Computed values

Q: What does MACE-MPA-0 (machine-learned potential) give for K3Br2I (I4/mmm)?
A: The bulk modulus B is 12 GPa.

Task: estimate the MACE-MPA-0 (machine-learned potential) result for PtPd2NiSi4 (Pm).
Answer: bulk modulus B 158 GPa

Q: What does PET-OMat-S (machine-learned potential) give for HfTi2N3 (C2/m) (C2/m order)?
A: The bulk modulus B is 253 GPa.

Task: estimate the PBEsol result for Li2SrCdSb2 (Pmc21).
Answer: bulk modulus B 31 GPa

Q: What does rigid-ion Morse (force field) give for Ba2TiSnO6 (P4/mmm)?
A: The bulk modulus B is 158 GPa.

Q: What does MACE-MPA-0 (machine-learned potential) give for RhCo5Al6 (P4/mmm)?
A: The bulk modulus B is 191 GPa.

Q: What does PBE+D3(BJ) give for ScAgI4 (P2/m)?
A: The bulk modulus B is 17 GPa.

Q: What does PET-OMAD-S (machine-learned potential) give for HfTiGe2 (R-3m)?
A: The bulk modulus B is 115 GPa.

Task: estimate the SevenNet-l3i5 (machine-learned potential) result for GeSn2N4 (P21/m).
Answer: bulk modulus B 122 GPa

Q: What does PBEsol give for Ti3Ag (Pm-3m)?
A: The bulk modulus B is 126 GPa.

Q: What does MACE-MPA-0 (machine-learned potential) give for calcite-type scandium borate?
A: The bulk modulus B is 150 GPa.
In the lab, it shows a bulk modulus of 166 GPa (synchrotron powder XRD in a diamond anvil cell at room temperature).

Q: What does PET-OMat-S (machine-learned potential) give for ZrNb3Mo2C3 (P3m1)?
A: The bulk modulus B is 202 GPa.

Q: What does SevenNet-0 (machine-learned potential) give for ordered Sc0.8Ga0.2N (Immm) (on the lattice of Sc4InN5)?
A: The bulk modulus B is 168 GPa.

Q: What does MACE-MPA-0 (machine-learned potential) give for HgAl5 (P2/m)?
A: The bulk modulus B is 65 GPa.

Q: What does PET-MAD-S 1.6 (machine-learned potential) give for zinc-blende SiGe (F-43m)?
A: The bulk modulus B is 78 GPa.

Q: What does SevenNet-0 (machine-learned potential) give for ZrV2 (Fd-3m) (on the lattice of ZrFe2)?
A: The bulk modulus B is 223 GPa.

Task: estimate the SevenNet-l3i5 (machine-learned potential) result for Sr2HfRuO6 (P4/mmm).
Answer: bulk modulus B 173 GPa

Q: What does MACE-MPA-0 (machine-learned potential) give for WTi3Si2V2 (Pm) (remark: doubtful)?
A: The bulk modulus B is 148 GPa.

Task: estimate the PET-MAD-S 1.6 (machine-learned potential) result for C5Si (P-3m1).
Answer: bulk modulus B 343 GPa

Q: What does PET-OMat-S (machine-learned potential) give for ordered HgS0.5Te0.5 (P-4m2) (on the lattice of Cd2STe)?
A: The bulk modulus B is 45 GPa.

Q: What does LDA give for In2GaP3 (Imm2)?
A: The bulk modulus B is 76 GPa.

Task: estimate the PET-OMat-S (machine-learned potential) result for RuPdNi2Ge4 (Pm).
Answer: bulk modulus B 136 GPa

Q: What does GFN1-xTB (tight binding) give for ordered Ga0.75Al0.25N (Pm)?
A: The bulk modulus B is 97 GPa.

Task: estimate the PBE result for cobalt (Fm-3m).
Answer: bulk modulus B 211 GPa
Experimentally, Co (Fm-3m) has a bulk modulus of 187 GPa (fcc).

Q: What does MACE-MPA-0 (machine-learned potential) give for Ti3Ir3GeSi2 (P-6)?
A: The bulk modulus B is 208 GPa.

Task: estimate the SCAN result for Li3Sb (Fm-3m) (on the lattice of Li3Bi) (remark: doubtful: the result may have an error that comes from the set-up or the analysis).
Answer: bulk modulus B 27 GPa

Q: What does EAM (force field) give for Fe5Co6Pt (Pmmm)?
A: The bulk modulus B is 206 GPa.

Q: What does MACE-MPA-0 (machine-learned potential) give for InGaNAs (Pm)?
A: The bulk modulus B is 75 GPa.

Q: What does r2SCAN give for CaAl2Si2-type BaCd2As2 (P-3m1)?
A: The bulk modulus B is 51 GPa.

Task: estimate the PET-OMat-S (machine-learned potential) result for ordered Cd0.2Zn0.8O (I-4m2).
Answer: bulk modulus B 120 GPa

Task: estimate the PBEsol result for TiGe (F-43m) (on the lattice of PbGe).
Answer: bulk modulus B 15 GPa

Task: estimate the MACE-MPA-0 (machine-learned potential) result for NbTiSe4 (Pmn21).
Answer: bulk modulus B 51 GPa